Computed values

| Crystal | Space group | System | Theory | Remark | Result | expt. |
|---|---|---|---|---|---|---|
| Rb3TcO4 | I-42m | - | PBEsol | - | highest zone-centre vibration of the computed cell 786.7 cm⁻¹ | - |
| ThC | - | (001) film, about 8 Å thick | HSE06 | - | calculated band gap 0.0 eV | - |
| MgPt7Ge2Bi2 | Fmmm | Ga substituting for Ge, 1 in 4 | PBEsol | - | substitution energy 0.3 eV | - |
| Hf2Zr2S5Te3 | - | sulfur-site phosphorus (site 3 of 5) in a sheet, 1-in-15 replacement | r2SCAN | - | density of states within about 0.4 eV of the Fermi level 0.105 states/eV per atom | - |
| Zr2VMnGe2 | P-4m2 | - | r²SCAN+rVV10 | doubtful | density of states within about 0.4 eV of the Fermi level 0.481 states/eV per atom; spin polarisation near the Fermi level -1.48 %; largest spin moment on one atom 3.351 μB | - |
| HfSn2S4Se2 | C2/m | atomically thin sheet, 1-layer | BEEF-vdW | - | energy of formation -0.7 eV/atom | - |
| Ti6Rh7Al16 | Fm-3m | - | PET-OMat-S (machine-learned potential) | - | energy of formation -0.7 eV/atom | - |
| Ni2Si | P4/nmm | (100) surface, 8.5 Å film | HSE06 | doubtful: it includes the strain energy of another functional's geometry | surface energy 2.0 J/m2 | - |
| PdNb2S6 | C2/m | neutral palladium-on-sulfur antisite (site 2 of 3), 27-atom supercell | LDA | - | density of states within about 0.4 eV of the Fermi level 0.197 states/eV per atom | - |
| NdCu2In | Fm-3m | - | r2SCAN | - | net moment 0.9 μB/atom | - |
| SrH4N2 | Fddd | strontium-site lutetium, 1-in-4 replacement | HSE06 | - | calculated widest gap near the Fermi level 3.403 eV; calculated gap between filled and empty levels 0.000 eV | - |
| Mg3Ir2CuIn3 | P-62m | magnesium-site lithium, 1-in-9 replacement | AM05 | doubtful: it includes the strain energy of another functional's geometry | substitution energy 0.3 eV | - |
| RuAl2 | I4/mmm | (1 0 1) surface plane, 8.8 Å slab | HSE06 | - | calculated band gap 0.0 eV | bulk RuAl2 (Fddd): band gap 0.3 eV (polycrystal, 95% dense, Arrhenius fit of resistivity above 500 K) |
| CuB2SnO6 | P-1 | neutral B vacancy, 30-atom cell, from the pure elements | r²SCAN+rVV10 | doubtful: it includes the strain energy of another functional's geometry | defect formation energy 10.3 eV | - |
| MnB2TiO6 | R-3 | - | BEEF-vdW | - | largest spin moment on one atom 4.484 μB | - |
| chalcopyrite silver indium disulfide | I-42d | - | WC | - | volume 24 Å³/atom | volume 24.16 Å³/atom (diffraction) |
| In3AsSb2 | P1 | indium-site germanium (next to 3 As, 2 In and 1 Sb), 1-in-18 replacement | HSE06 | - | density of states within about 0.4 eV of the Fermi level 0.304 states/eV per atom | - |
| InBiS | - | sulfur-site tellurium in a sheet, 1-in-12 replacement | PBEsol | - | ionization energy 4.8 eV | - |
| KAuHgS2 | P-1 | gold-site cadmium, 1-in-6 replacement | WC | - | calculated widest gap near the Fermi level 1.004 eV; calculated gap between filled and empty levels 0.000 eV | - |
| TlFeBr3 | Pnma | - | PBEsol | - | density of states within about 0.4 eV of the Fermi level 0.637 states/eV per atom; spin polarisation near the Fermi level -99.72 %; largest spin moment on one atom 3.471 μB | - |
| Cu3PSe4 | I-42m | Sb substituting for P, 1 in 5 | HSE06 | - | calculated widest gap near the Fermi level 0.738 eV; calculated gap between filled and empty levels 0.738 eV | undoped Cu3PSe4 (Pmn21): band gap 1.35 eV (optical band gap) |
| NiVO4 | C2/c | - | HSE06 | - | calculated widest gap near the Fermi level 1.440 eV; calculated gap between filled and empty levels 1.440 eV; largest spin moment on one atom 0.940 μB | - |
| Ba2Bi2Se5 | P-3m1 | neutral barium vacancy, 36-atom supercell, referenced to the pure elements | HSE06+D3(BJ) | doubtful: it includes the strain energy of another functional's geometry | defect formation energy 7.1 eV | - |
| Pb3O4 (trilead tetraoxide) | P42/mbc | lead-site zirconium (6-fold site), 1-in-12 replacement | SevenNet-l3i5 (machine-learned potential) | - | substitution energy -6.9 eV | - |